DFT results

NbBiSe4, sheet, -0.75% in-plane uniaxial strain perpendicular to the shortest lattice vector; DFT-PBEsol; calculated band-gap energy: 0.00 eV
Sc4GeO8 in C2/m, #12; hybrid DFT (HSE06); calculated band-gap energy: 5.11 eV
GeSiO3 in Amm2, #38; DFT-PBE; calculated band-gap energy: 2.78 eV
ZnCaO2 in P-4m2, #115, under biaxial strain of -1.5% in the (001) plane; GLLB-SC; calculated band-gap energy: 3.47 eV
cubic perovskite HfPbO3; B3LYP; calculated band-gap energy: 4.00 eV; vs lab value: HfPbO3 (perovskite, Pbam): band gap 3.4 eV (optical measurement)
ordered MoS0.25Se1.75 in P3m1, #156, under biaxial strain of +0.8% in the (0001) plane; PBE+D3(BJ); calculated band-gap energy: 0.56 eV
HgPb2Se2Te in Immm, #71; hybrid DFT (HSE06); calculated band-gap energy: 0.00 eV
NaLuSSe in I41md, #109; PBE0+D3(BJ)-ATM; calculated band-gap energy: 3.58 eV
Mn2NiSe4 in Fd-3m, #227; DFT-PBE (remark: doubtful); calculated band-gap energy: 0.00 eV
ordered Ga0.5Al0.5N in P3m1, #156, under biaxial strain of -0.8% in the (0001) plane; GW (G0W0 from LDA); calculated band-gap energy: 4.19 eV
ordered Sn0.75Ge0.25O2 in Immm, #71; DFT (r2SCAN); calculated band-gap energy: 1.21 eV
Mg2Cd2SeTe3 in Amm2, +2% uniaxial strain along [001]; DFT (r2SCAN); calculated band-gap energy: 1.58 eV